First-principles data

PET-OMat-S (machine-learned potential) gives AgPd5Se (space group P4/mmm) (remark: without LO-TO splitting) a highest zone-center phonon frequency of 198 cm⁻¹.
PET-MAD-S 1.6 (machine-learned potential) gives Ca3NAs (space group P63/mmc) (remark: without LO-TO splitting) a highest zone-center phonon frequency of 660 cm⁻¹.
PBEsol predicts that Sn2NiBa (space group R-3m) (with the lattice vectors of BaPdSn2) (remark: without LO-TO splitting) has a highest zone-center phonon frequency of 142 cm⁻¹.
PBEsol gives CuTl3Sb2Te2 (space group P-4m2) (remark: without LO-TO splitting) a highest zone-center phonon frequency of 161 cm⁻¹.
r²SCAN+rVV10 predicts that ordered Sn0.5Ge0.5Se0.5Te0.5 (space group Pmn21) (remark: without LO-TO splitting) has a highest zone-center phonon frequency of 189 cm⁻¹.
PBEsol predicts that inverse Heusler GaNiFe2 (with the lattice vectors of Fe2NiSi) (remark: without LO-TO splitting) has a highest zone-center phonon frequency of 298 cm⁻¹.
AM05 gives Cu3Pt (space group Pm-3m) (remark: without LO-TO splitting) a highest zone-center phonon frequency of 252 cm⁻¹.
LDA gives GaSeI (space group C2/m) (on the lattice of AlSeI) (remark: without LO-TO splitting) a highest zone-center phonon frequency of 281 cm⁻¹.
rVV10 predicts that Ni4TeS3 (space group Pm) (+1.5% uniaxial strain along [100]) (remark: without LO-TO splitting) has a highest zone-center phonon frequency of 334 cm⁻¹.
SevenNet-0 (machine-learned potential) gives MoZnSrBaO6 (space group F-43m) (remark: without LO-TO splitting) a highest zone-center phonon frequency of 774 cm⁻¹.
r²SCAN gives RuTi3 (space group Immm) (+2% (001) biaxial strain, out-of-plane dimension fixed) (remark: without LO-TO splitting) a highest zone-center phonon frequency of 263 cm⁻¹.
HSE06 gives Ga6AuLa (space group P4/mmm) (remark: without LO-TO splitting) a highest zone-center phonon frequency of 255 cm⁻¹.
PET-OMAD-S (machine-learned potential) predicts that Mg2CaSb2 (space group P-3m1) (at 2 GPa) (remark: without LO-TO splitting) has a highest zone-center phonon frequency of 253 cm⁻¹.
PBEsol predicts that Al2ZnPdSr (space group I4mm) (remark: without LO-TO splitting) has a highest zone-center phonon frequency of 281 cm⁻¹.
HSE06 gives Ca3S2BrCl (space group Cm) (remark: without LO-TO splitting) a highest zone-center phonon frequency of 282 cm⁻¹.
PET-OMAD-S (machine-learned potential) gives bismuth tetratitanate (space group C2/m) (uniaxial [010] strain of +1%) (remark: without LO-TO splitting) a highest zone-center phonon frequency of 861 cm⁻¹.
HSE06 gives CuBO2 (space group C2/m) (remark: without LO-TO splitting) a highest zone-center phonon frequency of 1265 cm⁻¹.
PBEsol predicts that GaCuMg (space group P-62m) (remark: without LO-TO splitting) has a highest zone-center phonon frequency of 236 cm⁻¹.
PET-OMAD-S (machine-learned potential) gives PtTa (space group Cmcm) (remark: without LO-TO splitting) a highest zone-center phonon frequency of 191 cm⁻¹.
rev-vdW-DF2 predicts that CaSbS2Br (space group C2/m) (remark: without LO-TO splitting) has a highest zone-center phonon frequency of 308 cm⁻¹.
PBEsol gives Mg4GeSe5 (space group I4/m) (remark: without LO-TO splitting) a highest zone-center phonon frequency of 235 cm⁻¹.
HISS gives ZrCuAl5 (space group P4/mmm) (remark: without LO-TO splitting) a highest zone-center phonon frequency of 339 cm⁻¹.
PET-OMat-S (machine-learned potential) predicts that GaAl6Sb7 (space group I-4m2) (remark: without LO-TO splitting) has a highest zone-center phonon frequency of 330 cm⁻¹.
MACE-MPA-0 (machine-learned potential) predicts that hexagonal FeGe (space group P6/mmm) (+1.5% biaxial strain in the (10-10) plane) (remark: without LO-TO splitting) has a highest zone-center phonon frequency of 309 cm⁻¹. Experiment gives unstrained FeGe (cubic B20, P213) a highest zone-centre phonon of 290 cm⁻¹ (single crystal, far-infrared reflectivity).